Q: What does WC give for MgZnSe2 (space group Pmn21) (remark: without LO-TO splitting)?
A: The ω_max(Γ) is 301 cm^-1.

Q: What does rev-vdW-DF2 give for ReTiS₄ (space group P-6m2)?
A: The D_calc is 5.487 g cm⁻³, the nearest-neighbor distance averaged over all atoms is 2.415 angstrom, the a is 3.284 angstrom, the c is 11.74 angstrom and the average of the 3 shortest interatomic distances from the S site is 2.415 angstrom.

Q: What does PBEsol give for VNbO₅ (space group Cm) (+0.8% biaxial strain in the (001) plane)?
A: The hole effective mass (harmonic mean over directions) is 2.069 m₀, the strain energy per atom is 1.595 meV per atom and the direction-averaged in-plane stress σ_ip (positive for tension) is 2.707 GPa.

Task: estimate the PBE result for La3Si2N3O4 (space group Immm).
Answer: V/N 12 Å^3/atom

Task: estimate the PBE result for Ta2Co21B6 (space group Fm-3m).
Answer: a 10.49 angstrom

Task: estimate the r2SCAN result for CuRh (space group Cmmm) (at 6 GPa).
Answer: a 2.672 angstrom, lattice constant b 4.421 angstrom, c 4.298 angstrom, D_calc 10.89 g cm⁻³, nearest-neighbor distance averaged over all atoms 2.530 angstrom and d_min(Cu–first shell) 2.530 angstrom

Q: What does GLLB-SC give for rhombohedral Al₄C₃?
A: The hole effective mass (harmonic mean over directions) is 0.787 m₀.

Task: estimate the PBE+D3(BJ) result for Mo₃NbS₈ (space group P-6m2) (-1.5% uniaxial strain along [0001]).
Answer: V/N 17 Å^3/atom

Task: estimate the PBE0@PBE result for AlGaN₂ (space group P4/mmm) (-1.6% biaxial strain in the (001) plane).
Answer: calculated min. direct gap 4.373 eV

Task: estimate the HSE06 result for BiSbS₃ (space group Cm).
Answer: calculated min. direct gap 1.242 eV

Task: estimate the r2SCAN result for TaLuO₄ (space group I-4m2) (remark: doubtful: it includes the strain energy of another functional's geometry).
Answer: formation energy -3.4 eV per atom

Q: What does PBEsol give for WZrO₅ (space group P1) (remark: doubtful: it includes the strain energy of another functional's geometry)?
A: The total energy with respect to the Amm2-ordered phase is -29.22 meV per atom.

Task: estimate the PBEsol result for In3Au (space group Fm-3m).
Answer: formation energy 0.0 eV per atom

Q: What does SevenNet-l3i5 (machine-learned potential) give for Li₂SbNbO₆ (space group P4/m)?
A: The C44 is 66.17 GPa, the Poisson's ratio ν_H in the Hill approximation is 0.234, the speed of sound (longitudinal, polycrystalline) is 7.473 km/s, the polycrystalline transverse sound velocity is 4.404 km/s and the θ_D from elastic constants is 641.1 K.

As measured, NbLiO3 (R3c) has a smallest direct gap of 3.8 eV (single crystal, optical absorption).
Task: estimate the MS2 result for NbLiO₃ (space group Cmcm).
Answer: calculated min. direct gap 3.572 eV

Task: estimate the PBE result for CaCdF4 (space group R-3m).
Answer: lowest zone-center optical phonon frequency (negative if imaginary) 106.4 cm^-1, average high-frequency dielectric constant 2.512, long-wavelength index of refraction (isotropic average) 1.585 and optical anisotropy Δn (n_e − n_o) -0.006

Task: estimate the PW91 result for CuAgRu (space group P3m1) (remark: doubtful: it includes the strain energy of another functional's geometry).
Answer: formation energy 0.4 eV per atom

Task: estimate the PBE result for AlNbRu2 (space group P4/mmm).
Answer: C13 144.4 GPa, C33 396.4 GPa, C44 99.50 GPa, directionally averaged bare plasma frequency 3.764 eV, basal-plane Drude plasma energy ħω_p 4.269 eV and intraband plasma energy for polarisation parallel to the c axis 2.461 eV

Q: What does optB88-vdW give for half-Heusler BiPtY (-1% uniaxial strain along [111])?
A: The lowest zone-center optical phonon frequency (negative if imaginary) is 114.5 cm^-1.

Experiment gives TaN (hcp) a Young's modulus of 575.6 GPa.
Q: What does PBE give for delta-TaN?
A: The density of states at the Fermi level is 0.428 states/eV per atom, the average band velocity magnitude at E_F is 9.282 10⁵ m/s, the Voigt–Reuss–Hill shear modulus is 114.4 GPa, the E_VRH is 307.8 GPa, the C11 is 708.1 GPa and the C12 is 143.8 GPa.

Task: estimate the r2SCAN result for Nb₂FeAlBa₄O₁₂ (space group Amm2) (+4.5% uniaxial strain along [010], other dimensions held).
Answer: maximum spin magnetic moment on a single atom 4.073 μB

Task: estimate the PBE result for cubic CsGeBr₃ (at 0.5 GPa).
Answer: V/N 35 Å^3/atom

Q: What does MACE-MPA-0 (machine-learned potential) give for Ga₂NiLa (space group Cmmm) (+1.5% biaxial strain in the (001) plane)?
A: The strain energy per atom is 4.473 meV per atom and the direction-averaged in-plane stress σ_ip (positive for tension) is 2.305 GPa.

Task: estimate the HSE06 result for SnPb₄Se₅ (space group I4/mmm) (+3% biaxial strain in the (001) plane, other dimensions held).
Answer: calculated min. direct gap 0.516 eV

Q: What does PET-OMat-S (machine-learned potential) give for Hf3CN2 (space group Cmmm)?
A: The Voigt–Reuss–Hill shear modulus is 163.5 GPa, the E_VRH is 402.8 GPa, the Γ-point frequency of the computational cell's topmost phonon branch is 603.0 cm^-1, the total energy with respect to the I4/mmm-ordered phase is 0.020 meV per atom, the Poisson's ratio ν_H in the Hill approximation is 0.232 and the speed of sound (longitudinal, polycrystalline) is 5.929 km/s.

Task: estimate the TPSS result for ReMoNb₂S₈ (space group Pmm2) (remark: doubtful: it includes the strain energy of another functional's geometry).
Answer: formation energy -0.9 eV per atom

Q: What does PBEsol give for NbHfCN (space group R3m) (+4.5% biaxial strain in the (0001) plane)?
A: The a is 3.306 angstrom, the c is 15.06 angstrom, the D_calc is 10.39 g cm⁻³, the nearest-neighbor distance averaged over all atoms is 2.273 angstrom, the d_min(C–first shell) is 2.254 angstrom and the maximum first-shell C–neighbour separation r_max is 2.291 angstrom.

Q: What does PBE give for inverse spinel SnCd₂O₄ (space group Imma)?
A: The formation energy is -1.3 eV per atom.

Task: estimate the PBEsol result for antifluorite K₂O (space group Fm-3m) (+1.6% uniaxial strain along [111], other dimensions held).
Answer: nearest-neighbor distance averaged over all atoms 2.754 angstrom, d_min(O–first shell) 2.754 angstrom and maximum first-shell O–neighbour separation r_max 2.791 angstrom

Measurements on MgGeN2 (Pna21) find a band gap of 4.28 eV (film, optical transmittance).
Q: What does GW (G₀W₀@PBE) give for MgGeN2 (space group P3m1)?
A: The calculated energy band gap is 1.0 eV.

Q: What does PET-OMat-S (machine-learned potential) give for CoCuAgPt (space group Pmmm)?
A: The bulk modulus B is 144 GPa.

Q: What does PBEsol give for an isolated sheet of WTaS₄ (+0.75% uniaxial strain in its plane, at right angles to a shortest lattice vector) (remark: without LO-TO splitting)?
A: The ω_max(Γ) is 396 cm^-1.